Q: What does DFT-r2SCAN give for monoclinic Cd2HgS2SnTe2 in Cm, no. 8?
A: The volume is 31.2 Å³ per atom.

Task: estimate the DFT-HSE06 result for cubic ordered Mg0.75Cd0.25S in P-43m, no. 215 (uniaxial strain ∥ [001]: -2.25%).
Answer: calculated smallest direct gap 3.712 eV

Q: What does DFT-PBEsol give for trigonal Ca3SeTe2 in P-3m1, no. 164?
A: The elastic Debye temperature is 273.6 K.

Task: estimate the DFT-HSE06 result for L12 Pt3Sn in Pm-3m, no. 221 (-1% (001) biaxial strain) (remark: without LO-TO splitting).
Answer: top optical phonon 181 cm⁻¹

Task: estimate the PET-MAD-S 1.6 (machine-learned potential) result for tetragonal MoSi2V5 in P-4m2, no. 115.
Answer: energy of formation -0.51 eV per atom

Q: What does GAM give for trigonal CaGa2MgPd2 in P-3m1, no. 164 (remark: doubtful: it relaxed to a cell whose proportions differ from the given one's by over 8%; without LO-TO splitting)?
A: The top optical phonon is 253 cm⁻¹.

As measured, AsTa (non-centrosymmetric body-centred tetragonal, I41md) has a highest zone-centre phonon of 260.9 cm⁻¹ (single crystal, 300 K, polarized Raman scattering).
Q: What does PET-OMat-S (machine-learned potential) give for hexagonal AsTa in P-62m, no. 189 (remark: without LO-TO splitting)?
A: The top optical phonon is 269 cm⁻¹.

Task: estimate the DFT-PBEsol result for Ba2RuAlO6 in Fm-3m (remark: not the ground state).
Answer: elastic constant C44 124.1 GPa, largest spin moment on one atom 1.460 μB, Poisson's ratio (Hill average) 0.256, longitudinal speed of sound in a polycrystal 6.674 km/s, transverse speed of sound in a polycrystal 3.821 km/s and elastic Debye temperature 550.7 K

Task: estimate the DFT-r2SCAN result for orthorhombic AsB4P2Sb in Amm2, no. 38 (under 2.5 GPa).
Answer: lattice constant a 3.352 Å, lattice constant b 6.715 Å, lattice constant c 9.551 Å, density 4.664 g/cm³, mean distance to the nearest neighbour 2.012 Å and shortest distance from Sb to its first shell of neighbours 2.162 Å

Task: estimate the DFT-r2SCAN result for Ni3N in P6322.
Answer: lowest optical phonon at the zone centre (negative if imaginary) 141.6 cm⁻¹

Q: What does DD-RSH-CAM+SOC give for Cs2YbCl4 in I4/mmm?
A: The calculated band gap is 6.70 eV.

Task: estimate the MACE-MPA-0 (machine-learned potential) result for cubic AuCuGaMg in F-43m, no. 216.
Answer: lowest optical phonon at the zone centre (negative if imaginary) 74.87 cm⁻¹

Task: estimate the SOGGA result for orthorhombic AlMo3Ru4 in Cmmm, no. 65.
Answer: energy of formation -0.16 eV per atom

Experimentally, TiAu (Pmma) has an ordered moment of 0.15 μB (for Ti, at 2 K, by neutron diffraction, on a polycrystal).
Task: estimate the TPSS result for B19 TiAu in Pmma (-3% biaxial strain in the (100) plane).
Answer: density of states within about 0.2 eV of the Fermi level 0.921 states/eV per atom, mean Fermi velocity 3.166 10⁵ m/s, spin polarisation near the Fermi level 12.82 % and largest spin moment on one atom 0.665 μB

Q: What does N12 give for Pd2InAl in P4/mmm?
A: The volume is 15.8 Å³ per atom.

Task: estimate the MACE-MPA-0 (machine-learned potential) result for tetragonal OScSe2Y in P4/nmm, no. 129.
Answer: volume 20.9 Å³ per atom

Task: estimate the MACE-MPA-0+D3(BJ) (machine-learned potential) result for trigonal HfS3Se5Sn3 in P3m1, no. 156.
Answer: lowest optical phonon at the zone centre (negative if imaginary) 13.22 cm⁻¹

Q: What does LDA (VWN) give for Mg6CdZn in I4/mmm?
A: The calculated band gap is 0.00 eV.

Task: estimate the DFT-PBEsol result for Sr3ZnO4 in I-42m.
Answer: volume 16.4 Å³ per atom

Q: What does DFT-r2SCAN give for HfMn4Zn in F-43m?
A: The density of states within about 0.4 eV of the Fermi level is 1.135 states/eV per atom and the highest zone-centre vibration of the computed cell is 335.2 cm⁻¹.

Task: estimate the MGGAC result for tetragonal CoFe3Ni2 in P4/mmm, no. 123.
Answer: density of states within about 0.2 eV of the Fermi level 0.626 states/eV per atom, spin polarisation near the Fermi level -56.35 % and largest spin moment on one atom 2.922 μB

Task: estimate the DFT-r2SCAN result for LiThNSe in R-3m.
Answer: lowest optical phonon at the zone centre (negative if imaginary) 83.18 cm⁻¹, mean electronic relative permittivity 6.092, long-wavelength refractive index (mean over directions) 2.468 and birefringence (extraordinary less ordinary index) -0.041

Q: What does DFT-PBEsol give for rhombohedral Be2Mg3Se5 in R3m, no. 160?
A: The hole mass (harmonic mean over directions) is 0.554 m_e, the shear modulus (Hill average) is 19.20 GPa, the Young's modulus (Hill average) is 51.67 GPa, the elastic constant C11 is 84.81 GPa and the elastic constant C12 is 37.33 GPa.

In the lab, TiO2 (rutile, P42/mnm) shows a static permittivity of 85 (ceramic).
Q: What does DFT-PBEsol give for O2Ti(B)?
A: The static permittivity is 31.7.